Calculated properties

We ran MACE-MPA-0 (machine-learned potential) on rhombohedral ordered Na0.5Li0.5Ta0.5Nb0.5O3 (space group R3) and found that its mean atomic volume is 12 Å³ per atom.
We ran PBE on TaNbV2O8 (space group P-1) and found that its density of electronic states g(E) within roughly 0.4 eV on either side of the Fermi level is 0.393 states/eV per atom, its spin polarization around the Fermi energy is 88.58 % and its largest local magnetic moment (spin contribution) is 1.739 μB.
We ran PBE+D3(BJ) on α-SnO (space group P4/nmm) and found that its mean atomic volume is 17 Å³ per atom. When SnO (P4/nmm) is measured, the volume is 17.46 Å³/atom (diffraction).
We ran r²SCAN on a rhombohedral AgCoO2(11-20) slab (space group R-3m) (7.1 Å film) and found that its ionization potential is 4.8 eV.
When a wurtzite BN(10-10) slab (8.8 Å film) is calculated with PBE, the ionization potential is 6.3 eV.
We ran PBEsol on a rhombohedral FePd(11-20) slab (space group R-3m) (4.0 Å film) and found that its average distance from each atom to its closest neighbor is 2.503 Å, its z_max − z_min of the slab's atomic positions is 2.671 Å and its separation of the closest pair of atoms is 2.297 Å.
When β-CuPd is calculated with PBEsol (remark: doubtful: the cell and its end members may not have kept one structure), the ΔH_mix from the Fm-3m end members Pd and Cu is -109.6 meV atom⁻¹.
We ran rev-vdW-DF2 on substitutional scandium on the molybdenum site in hexagonal ordered Mo0.5W0.5S2 (space group P-6m2) (under -0.5% of biaxial strain in the (0001) plane, 11.1% Sc) and found that its calculated largest spacing between adjacent energy levels near the Fermi level is 0.905 eV and its calculated occupied-unoccupied gap is 0.000 eV. In the lab, undoped Mo0.5W0.5S2 (alloy, P63/mmc) shows a band gap of 1.4 eV (photoluminescence at ambient conditions).